Simulation summary

1. SnMoO4 in P213: DFT-HSE06 computed bandgap energy 3.96 eV
2. Ge31Si in I-43m: DFT-HSE06 computed bandgap energy 0.77 eV
3. Mg9Ni16O32 in R3: r2SCAN+U computed bandgap energy 0.75 eV
4. InGaS2 in R3m: DFT-HSE06 computed bandgap energy 1.94 eV
5. Cu3Mo3AsS3 in R-3: DFT-HSE06 computed bandgap energy 1.33 eV
6. Si2BO4N in P63/m: DFT-HSE06 computed bandgap energy 6.60 eV
7. NaTl6In7S14 in R-3: DFT-HSE06 computed bandgap energy 1.41 eV
8. Sr2Pr2As3Br in R-3m: DFT-HSE06 (remark: 4f levels left out) computed bandgap energy 0.45 eV
9. PbTa2O6 in Pm: DFT-HSE06 computed bandgap energy 4.15 eV
10. MgAlNOF6 in Ima2: DFT-HSE06 computed bandgap energy 4.37 eV
11. Sr3Ti2Si(BO3)6 in P-1: DFT-r2SCAN computed bandgap energy 3.60 eV
12. Hf(CN2)2 in P21/c: DFT-HSE06 computed bandgap energy 2.91 eV
13. La3Ni3Si7 in Amm2: DFT-r2SCAN computed bandgap energy 0.00 eV
14. L21 MgNi2Sn: DFT-r2SCAN computed bandgap energy 0.00 eV
15. MgTe8 in C2: DFT-HSE06 computed bandgap energy 0.96 eV
16. LuSc3Mo4C8 in R-3m: DFT-r2SCAN computed bandgap energy 0.00 eV
17. SnAs2 in Pnma: DFT-HSE06 computed bandgap energy 0.43 eV
18. SbTe2 in C2/m: DFT-HSE06 computed bandgap energy 0.55 eV
19. Li3Lu6Ag3Mg20S32 in R32: DFT-HSE06 computed bandgap energy 3.25 eV
20. BiCuTe2 in Pnma: DFT-HSE06 computed bandgap energy 0.71 eV
21. In2WN4 in I-42d: DFT-HSE06 computed bandgap energy 2.94 eV
22. BeCd2ZnAs8 in P1: DFT-HSE06 computed bandgap energy 1.40 eV
23. ScNbN2 in P21/m, no spin: DFT-r2SCAN computed bandgap energy 0.00 eV
24. Pb2SeS in R-3m: DFT-HSE06 computed bandgap energy 0.76 eV [expt.: PbS0.5Se0.5 (alloy, Fm-3m): band gap = 0.33 eV (300 K)]